Computed values

crystal & symmetry & case & theory & result & experiment \\
\hline
Bi5Sb3Te12 & Pm & - & PET-OMAD-S (machine-learned potential) & shear modulus (Hill average) 8.42 GPa; Young's modulus (Hill average) 22.54 GPa; Poisson's ratio (Hill average) 0.338; longitudinal speed of sound in a polycrystal 2.151 km/s; transverse speed of sound in a polycrystal 1.064 km/s; elastic Debye temperature 111.0 K & - \\
TiCa₃O₅ & I4/mcm & - & MACE-MPA-0 (machine-learned potential) & shear modulus (Hill average) 38.60 GPa; Young's modulus (Hill average) 101.0 GPa; elastic constant C11 145.3 GPa; elastic constant C12 43.64 GPa; elastic constant C13 63.22 GPa; elastic constant C33 167.6 GPa & - \\
LuCsCl₄ & R3̄m & - & DFT-PBEsol & shear modulus (Hill average) 8.46 GPa; Young's modulus (Hill average) 23.11 GPa; elastic constant C11 38.71 GPa; elastic constant C12 31.67 GPa; elastic constant C13 20.19 GPa & - \\
Ti₂LaNaO₆ & P4/mmm & - & DFT-PBEsol & shear modulus (Hill average) 99.21 GPa; Young's modulus (Hill average) 253.9 GPa; elastic constant C11 348.3 GPa; elastic constant C12 91.72 GPa; elastic constant C13 127.2 GPa & - \\
ScIn₄SbAs₅N & P3m1 & - & PET-OMat-S (machine-learned potential) & shear modulus (Hill average) 9.41 GPa; Young's modulus (Hill average) 26.42 GPa; elastic constant C11 59.06 GPa; elastic constant C12 49.00 GPa; elastic constant C13 33.90 GPa; elastic constant C33 62.77 GPa & - \\
GaAs & P6₃/mmc & - & GFN1-xTB (tight binding) & shear modulus (Hill average) 15.73 GPa; Young's modulus (Hill average) 43.66 GPa; energy relative to the zinc blende structure 255.2 meV/atom; Poisson's ratio (Hill average) 0.388; longitudinal speed of sound in a polycrystal 3.767 km/s; transverse speed of sound in a polycrystal 1.611 km/s & GaAs (F-43m): shear modulus 46.6 GPa, Young's modulus 117 GPa, transverse speed of sound 3.35 km/s (300 K); GaAs (cubic, F-43m): longitudinal speed of sound 5.2 km/s; GaAs (sphalerite, F-43m): Poisson's ratio 0.29 \\
AlIn₂P₂Sb & I4̄m2 & - & DFT-PBE & shear modulus (Hill average) 28.49 GPa; Young's modulus (Hill average) 73.08 GPa; elastic constant C11 103.8 GPa; elastic constant C12 25.03 GPa; elastic constant C13 42.41 GPa & - \\
Sn2SeTe & R-3m & - & PET-OMat-S (machine-learned potential) & shear modulus (Hill average) 18.40 GPa; Young's modulus (Hill average) 48.31 GPa; elastic constant C11 69.09 GPa; elastic constant C12 22.95 GPa; elastic constant C13 38.14 GPa; elastic constant C33 51.01 GPa & - \\
face-centered cubic Ir & - & - & MACE-MPA-0 (machine-learned potential) & shear modulus (Hill average) 227.7 GPa; Young's modulus (Hill average) 584.0 GPa; elastic constant C11 706.2 GPa; elastic constant C12 317.5 GPa; elastic constant C44 253.2 GPa & shear modulus 210 GPa (fcc, 298 K, annealed), Young's modulus 517 GPa, C11 580 GPa (fcc, 298 K), C12 242 GPa (fcc, 298 K), C44 256 GPa (single crystal, 300 K) \\
Heusler MnFe2Al & Fm-3m & - & MACE-MPA-0 (machine-learned potential) & shear modulus (Hill average) 87.00 GPa; Young's modulus (Hill average) 224.3 GPa; elastic constant C11 233.6 GPa; elastic constant C12 149.4 GPa; elastic constant C44 140.9 GPa; Poisson's ratio (Hill average) 0.289 & - \\
AuAgS & Cmcm & - & SevenNet-0 (machine-learned potential) & shear modulus (Hill average) 8.65 GPa; Young's modulus (Hill average) 23.86 GPa; Poisson's ratio (Hill average) 0.380; longitudinal speed of sound in a polycrystal 2.300 km/s; transverse speed of sound in a polycrystal 1.013 km/s; elastic Debye temperature 121.2 K & - \\
B₈N₇P & Pm & - & PET-MAD-S 1.6 (machine-learned potential) & shear modulus (Hill average) 312.2 GPa; Young's modulus (Hill average) 707.7 GPa & - \\
Hg2SSe & R-3m & - & PET-OMat-S (machine-learned potential) & shear modulus (Hill average) 20.70 GPa; Young's modulus (Hill average) 55.62 GPa; elastic constant C11 86.34 GPa; elastic constant C12 46.84 GPa; elastic constant C13 45.25 GPa; elastic constant C33 86.95 GPa & - \\
Ga₆WTa & C2/m & - & SevenNet-l3i5 (machine-learned potential) & shear modulus (Hill average) 19.29 GPa; Young's modulus (Hill average) 55.32 GPa; Poisson's ratio (Hill average) 0.434; longitudinal speed of sound in a polycrystal 3.971 km/s; transverse speed of sound in a polycrystal 1.357 km/s; elastic Debye temperature 184.2 K & - \\
NiScSb & F4̄3m & at the lattice parameters of LuNiSb & PET-OMat-S (machine-learned potential) & shear modulus (Hill average) 55.81 GPa; Young's modulus (Hill average) 134.1 GPa; elastic constant C11 149.6 GPa; elastic constant C12 37.61 GPa; elastic constant C44 55.68 GPa; Poisson's ratio (Hill average) 0.202 & - \\
Ca2OsH6 & Fm-3m & - & DFT-PBEsol & shear modulus (Hill average) 43.98 GPa; Young's modulus (Hill average) 107.1 GPa; elastic constant C11 130.6 GPa; elastic constant C12 29.54 GPa; elastic constant C44 40.08 GPa & - \\